Calculated properties

At the SCAN+rVV10 level, NaCrSe2 [P-3m1] shows a calculated widest gap in the density of states around EF of 1.187 eV and a calculated energy of the lowest unoccupied state relative to the highest occupied state of 1.187 eV.

According to PBE0, 6H-zinc sulfide has a calculated widest gap in the density of states around EF of 4.012 eV and a calculated energy of the lowest unoccupied state relative to the highest occupied state of 4.012 eV. In the lab, it shows a band gap of 3.84 eV (6H).

At the DFT (PBEsol) level, a neutral Hf-on-Ti antisite (site 2 of 2) in ordered Hf0.25Ti0.75O2 [C222] (36-atom cell) shows a calculated widest gap in the density of states around EF of 2.275 eV and a calculated energy of the lowest unoccupied state relative to the highest occupied state of 2.275 eV.

At the DD-r2SCANH level, a neutral vacancy on the Mo sublattice (site 2 of 4) in molybdenum trioxide [P1] (32-atom cell) (remark: doubtful) shows a calculated widest gap in the density of states around EF of 1.762 eV. In the lab, undoped MoO3 (Pnma) shows a band gap of 2.8 eV (powder, diffuse reflectance).

According to r2SCANh, the neutral S self-interstitial in ordered CdS0.25Se0.75 [Amm2] (32-atom cell) has a calculated widest gap in the density of states around EF of 1.624 eV and a calculated energy of the lowest unoccupied state relative to the highest occupied state of 1.624 eV.

According to r2SCAN+D3(BJ)-ATM, As incorporated on the Te sublattice (next to 3 Cd and 1 Mg) in ordered Mg0.2Cd0.6Hg0.2Te [R3m] (1 in 20) has a calculated widest gap in the density of states around EF of 0.740 eV and a calculated energy of the lowest unoccupied state relative to the highest occupied state of 0.000 eV.

According to HSE06+D3(BJ), N incorporated on the S sublattice (site 5 of 7) in ordered W0.6Mo0.4S1.4Se0.6 [Cm] (1 in 14) has a calculated widest gap in the density of states around EF of 0.858 eV and a calculated energy of the lowest unoccupied state relative to the highest occupied state of 0.000 eV.

At the r2SCAN+D3(BJ) level, Sn substituting for As in Rb5AgAs2 [R-3m] (1 in 8) shows a calculated widest gap in the density of states around EF of 0.545 eV and a calculated energy of the lowest unoccupied state relative to the highest occupied state of 0.000 eV.

At the HSE06 hybrid DFT level, C incorporated on the Si sublattice in zirconium silicate [I4_1/amd] (1 in 6) shows a calculated widest gap in the density of states around EF of 5.968 eV and a calculated energy of the lowest unoccupied state relative to the highest occupied state of 5.968 eV. When undoped ZrSiO4 (body-centred tetragonal, I41/amd) is measured, the band gap is 6.5 eV (approximate experimental value).

At the HSE06 hybrid DFT level, an isolated sheet of BiSb3Se4Te2 shows a calculated widest gap in the density of states around EF of 1.302 eV and a calculated energy of the lowest unoccupied state relative to the highest occupied state of 1.302 eV.

According to DD-r2SCANH, Hf substituting for Ti (site 2 of 2) in La4Ti3O12 [R-3] (1 in 6) has a calculated widest gap in the density of states around EF of 5.027 eV and a calculated energy of the lowest unoccupied state relative to the highest occupied state of 5.027 eV. When undoped La4Ti3O12 (R-3) is measured, the band gap is 3.95 eV (powder, diffuse reflectance onset).

According to B3LYP, germanium diselenide [Fdd2] has a calculated widest gap in the density of states around EF of 2.857 eV and a calculated energy of the lowest unoccupied state relative to the highest occupied state of 2.857 eV. When GeSe2 (P21/c) is measured, the band gap is 2.74 eV (at an unstated temperature).

According to DD-PBE0, a neutral vacancy on the Cd sublattice in CdZn2O3 [Cc] (36-atom cell) has a calculated widest gap in the density of states around EF of 1.186 eV, a calculated energy of the lowest unoccupied state relative to the highest occupied state of 0.000 eV, a M_tot per cell of 2 μ_B and a maximum site-projected spin moment of 0.378 μ_B.

According to HSE06 hybrid DFT, W incorporated on the Sn sublattice in stannite-type silver zinc tin sulfide (1 in 4) has a calculated widest gap in the density of states around EF of 0.231 eV, a calculated energy of the lowest unoccupied state relative to the highest occupied state of 0.231 eV, a M_tot per cell of 2 μ_B and a maximum site-projected spin moment of 1.146 μ_B.

At the rev-vdW-DF2 level, In substituting for Al (site 1 of 3) in GaAl3Sb4 [I-42m] (1 in 12) shows a calculated widest gap in the density of states around EF of 0.689 eV and a calculated energy of the lowest unoccupied state relative to the highest occupied state of 0.689 eV.

According to HSE06 hybrid DFT, a neutral Li interstitial in SnSiO3 [R-3] (30-atom cell) has a calculated widest gap in the density of states around EF of 2.562 eV and a calculated energy of the lowest unoccupied state relative to the highest occupied state of 0.000 eV.

At the HSE06 hybrid DFT level, Ti incorporated on the Y sublattice in Y3InO6 [R-3] (1 in 12) shows a calculated widest gap in the density of states around EF of 2.772 eV, a calculated energy of the lowest unoccupied state relative to the highest occupied state of 2.423 eV, a M_tot per cell of 1 μ_B and a maximum site-projected spin moment of 0.758 μ_B. As measured, Y1.5In0.5O3 (alloy, Ia-3) has a band gap of 4.7 eV (film, UV-vis transmission).

At the DFT (PBEsol) level, a neutral H interstitial in magnesium oxide [Ibam] (48-atom cell) shows a calculated widest gap in the density of states around EF of 2.737 eV and a calculated energy of the lowest unoccupied state relative to the highest occupied state of 0.000 eV. In the lab, undoped MgO (rocksalt, Fm-3m) shows a band gap of 7.77 eV (300 K).

According to evGW0@r2SCAN, Cd3HgTe4 [P-4m2] has a calculated widest gap in the density of states around EF of 1.079 eV and a calculated energy of the lowest unoccupied state relative to the highest occupied state of 1.079 eV. Experiment gives Cd0.75Hg0.25Te (alloy, F-43m) an optical gap of 1.03 eV (film, electrodeposited, annealed at 300 C, optical absorption).

According to N12, Sn incorporated on the Nb sublattice (6-fold site) in hexagonal perovskite Ba5Nb4O15 (1 in 4) has a calculated widest gap in the density of states around EF of 3.278 eV and a calculated energy of the lowest unoccupied state relative to the highest occupied state of 0.000 eV. Experiment gives undoped Ba5Nb4O15 (layered perovskite, P-3m1) a band gap of 3.85 eV.

According to r2SCAN meta-GGA, B6N5P [Pmm2] has a calculated widest gap in the density of states around EF of 0.631 eV and a calculated energy of the lowest unoccupied state relative to the highest occupied state of 0.631 eV.

At the DFT-LDA level, Mg incorporated on the Ag sublattice in Na2AgSbCl6 [R3] (1 in 4) (remark: doubtful: the moment doesn't fit the electron count, so bands are partly filled on this k-mesh) shows a calculated widest gap in the density of states around EF of 1.714 eV and a calculated energy of the lowest unoccupied state relative to the highest occupied state of 0.000 eV.

At the HSE06+D3(BJ) level, a neutral vacancy on the Ga sublattice in ordered Ga0.5Al0.5Se0.5S0.5 [P-3m1] (32-atom cell) (remark: doubtful) shows a calculated widest gap in the density of states around EF of 1.754 eV, a M_tot per cell of 0.000 μ_B and a maximum site-projected spin moment of 0.000 μ_B.

At the DFT (PBEsol) level, Ti incorporated on the Zr sublattice in lead zirconate [Pbam] (1 in 8) shows a calculated widest gap in the density of states around EF of 2.545 eV and a calculated energy of the lowest unoccupied state relative to the highest occupied state of 2.545 eV.